Simulation summary

Compound; Space group; System; experiment; Method; Remark; Result
LiAg2Cd; Fm-3m; on the lattice of MgAg2Cd; -; r2SCAN meta-GGA; -; "density of states within about 0.2 eV of the Fermi level 0.296 states/eV per atom; mean Fermi velocity 12.13 10⁵ m/s"
Al4C4Nb; No. 164; -; -; SevenNet-0 (machine-learned potential); -; volume 11.6 Å³ per atom
NaTl; Fd-3m; +3% biaxial strain in the (110) plane; -; GGA-PBEsol; -; "density of states within about 0.2 eV of the Fermi level 0.447 states/eV per atom; mean Fermi velocity 6.257 10⁵ m/s"
ordered Cd0.5Hg0.5Te0.875Se0.125; No. 156; (10-10) biaxial strain, ε = +1.6%; -; SevenNet-l3i5 (machine-learned potential); -; "energy relative to the unstrained cell 2.893 meV/atom; mean in-plane stress, positive in tension 0.806 GPa"
C3GeO8; No. 5; -; -; GGA-PBEsol; -; bulk modulus 91 GPa
Co2RuSi6; No. 164; -; -; GGA-PBE; -; density of states within about 0.2 eV of the Fermi level 0.335 states/eV per atom
AlInLaO6Sc; No. 146; -; -; SevenNet-l3i5 (machine-learned potential); -; "elastic constant C44 67.77 GPa; Poisson's ratio (Hill average) 0.294; longitudinal speed of sound in a polycrystal 6.503 km/s; transverse speed of sound in a polycrystal 3.514 km/s; elastic Debye temperature 508.4 K"
silicon dioxide; No. 70; -; SiO2 (amorphous): electron mass 0.5 m_e (film, tunnelling effective mass, thermally grown thin oxide, Fowler-Nordheim tunnelling); GGA-PBEsol; -; electron effective mass 0.52 electron masses
CoGe4K3; No. 59; -; -; GGA-PBE; -; formation energy -0.07 eV per atom
AlGa5P6; No. 8; (001) biaxial strain, ε = -2%; -; PET-OMAD-S+D3(BJ) (machine-learned potential); -; "energy relative to the unstrained cell 9.301 meV/atom; mean in-plane stress, positive in tension -3.892 GPa"
O6Pb2ScTa; No. 38; -; O6Pb2ScTa (Fm-3m): highest zone-centre phonon 823 cm⁻¹ (single crystal, Raman scattering); GGA-PBEsol; without LO-TO splitting; highest zone-center phonon 742 cm⁻¹
Li6Fe5CoO12; C2/m; -; -; r2SCAN meta-GGA; -; magnetic moment 0.21 μB per atom
MoNbSSeTe2; No. 156; -; -; rev-vdW-DF2; -; "density 6.780 g/cm³; mean distance to the nearest neighbour 2.602 Å; lattice constant a 3.453 Å; lattice constant c 13.16 Å; mean distance from the Nb site to its 6 nearest neighbours 2.689 Å"
antifluorite sodium selenide; No. 225; (110) biaxial strain, ε = +2%; -; PET-OMat-S (machine-learned potential); -; "energy relative to the unstrained cell 3.199 meV/atom; mean in-plane stress, positive in tension 0.915 GPa"
NbSi2V; No. 166; -; -; revTPSS; doubtful: it includes the strain energy of another functional's geometry; formation energy -0.16 eV per atom
orthorhombic platinum silicide; No. 62; -; formation enthalpy -120 kJ/mol (298.15 K); GGA-PBE; -; formation energy -0.66 eV per atom
BaSrSb4O12; P2/m; -; -; MACE-MPA-0 (machine-learned potential); -; "shear modulus (Hill average) 44.35 GPa; Young's modulus (Hill average) 113.4 GPa; Poisson's ratio (Hill average) 0.278; longitudinal speed of sound in a polycrystal 5.220 km/s; transverse speed of sound in a polycrystal 2.893 km/s; elastic Debye temperature 382.9 K"
ordered In0.25Ga0.75N; No. 156; (0001) biaxial strain, ε = +1%; -; GGA-PBE; -; "lattice constant a 3.338 Å; lattice constant c 10.78 Å; density 6.066 g/cm³; mean distance to the nearest neighbour 1.990 Å; shortest distance from N to its first shell of neighbours 1.949 Å; longest distance from N to its first shell of neighbours 2.202 Å"
Hf2N2O; Cmc21; -; -; GGA-PBEsol; -; volume 19.9 Å³ per atom
Sc5GaN6; P4/mmm; -; -; PBE0; -; calculated smallest direct gap 1.803 eV
wurtzite indium(III) phosphide; -; -; InP (F-43m): volume 25.27 Å³/atom (diffraction); r2SCAN meta-GGA; -; volume 25.7 Å³ per atom
ordered CdSe0.8Te0.2; No. 119; -; -; optB88-vdW; doubtful: the gap is so narrow that the bands may be inverted; electron effective mass 0.03 electron masses
AgBiLi2; No. 221; -; -; SCAN; doubtful; density of states within about 0.4 eV of the Fermi level 0.321 states/eV per atom
ordered Hf0.5Ti0.5O2; No. 166; -; -; GGA-PBEsol; -; volume 9.8 Å³ per atom
ordered BiBr0.5I0.5Cl2; -; two-dimensional crystal, isotropic in-plane strain of +0.5%; -; GGA-PBE; doubtful; electron affinity 4.22 eV
PtS4W; No. 187; -; -; PET-MAD-S 1.6 (machine-learned potential); doubtful: it includes the strain energy of another functional's geometry; formation energy -0.36 eV per atom
AgCu2LiTe2; No. 164; -; -; PET-OMAD-S (machine-learned potential); -; formation energy -0.16 eV per atom
HfNiGe; F-43m; +2% biaxial strain in the (001) plane, other dimensions held; -; MACE-MPA-0+D3(BJ) (machine-learned potential); -; "energy relative to the unstrained cell 14.24 meV/atom; mean in-plane stress, positive in tension 6.636 GPa"
cubic PbTiO3; Pm-3m; started as Pm-3m; PbTiO3 (P4mm): volume 12.63 Å³/atom (diffraction); revPBE; -; volume 12.7 Å³ per atom
ordered ZnTe0.5Se0.5; No. 115; (100) biaxial strain, ε = -1%; -; GGA-PBE; without LO-TO splitting; highest zone-center phonon 186 cm⁻¹
SrPbZr2O6; Pmm2; on the lattice of BaPbZr2O6; -; DFT-LDA; doubtful; mean distance to the nearest neighbour 2.146 Å
GeCSi6; Pm; -3% biaxial strain in the (001) plane; -; GGA-PBE; -; "lattice constant a 5.918 Å; lattice constant b 3.553 Å; lattice constant c 6.569 Å; density 3.043 g/cm³; mean distance to the nearest neighbour 2.137 Å; shortest distance from Ge to its first shell of neighbours 2.076 Å"